Simulation summary

- SmLuS2F2 (No. 186): GGA-PBE (remark: 4f moments left out) total magnetic moment per atom 0.00 μB per atom
- cristobalite-type BPO4 (I-4), gap: HSE06: the Bethe-Salpeter equation (on r2SCAN's bands) BSE binding energy of the lowest singlet exciton 1.386 eV, energy of the first bright exciton relative to the lowest singlet exciton 675 meV, exciton singlet–triplet splitting 457.4 meV
- Ba2PtI2 (No. 62): r2SCAN+rVV10 total magnetic moment per atom 0.00 μB per atom
- NaSrSb (No. 216): HSE calculated Eg 2.17 eV
- RbBi2F7 (No. 164): DD-r2SCANH with spin-orbit coupling DD-r2SCANH minimum direct gap minus fundamental gap 0.26 eV
- CsCuAl2S4 (No. 28): HSE formation energy from the elements -1.14 eV per atom
- Mn2FeWO6 (No. 146): r²SCAN atomic volume 11.1 Å^3/atom
- Ba5Mn3O12 (No. 166): r2SCAN+U largest site-resolved magnetic moment 2.55 μ_B, μ0M 0.00 T, E(lowest non-FM order) − E(FM) -1 meV per magnetic atom
- trirutile-type MgTa2O6, compare: structure: RPBE RPBE equilibrium volume 11.98 Å^3/atom, E_form (GGA-RPBE) -2.697 eV per atom; vs measured: volume = 11.38 Å³/atom (diffraction)
- Cs3Au2N3 (No. 12): r²SCAN (remark: the crystal is unstable) negative of the reaction energy for O2 uptake 5.64 eV per molecule
- Mg3Mn2V2O8 (No. 12): r2SCAN+rVV10 atomic volume 10.0 Å^3/atom
- BiCdO2Cl (I4mm): r2SCAN+rVV10 calculated minimum direct band gap 2.34 eV
- double perovskite Ba2InSbO6: GGA-PBE calculated Eg 0.59 eV
- TaReB (No. 189), no spin: GGA-PBE formation energy from the elements -0.54 eV per atom
- Mn(OH)2 (No. 19): GGA-PBE atomic volume 11.4 Å^3/atom; vs measured: Mn(OH)2 (P-3m1): volume = 8.20 Å³/atom (300 K, diffraction)
- K3Cr4F12 (No. 1): r2SCAN+U ρ 3.38 g/cm³, formation energy with respect to competing phases 33 meV/atom